Computed values

Crystal & Space group & Theory & Energy of Mn²⁺'s emission [eV] \\
\hline
Ca₂MgO₃ & No. 164 & a hybrid's calculation of manganese's light (HSE06 ΔSCF on r²SCAN+U's structure, scaled to measurement) & 1.822 \\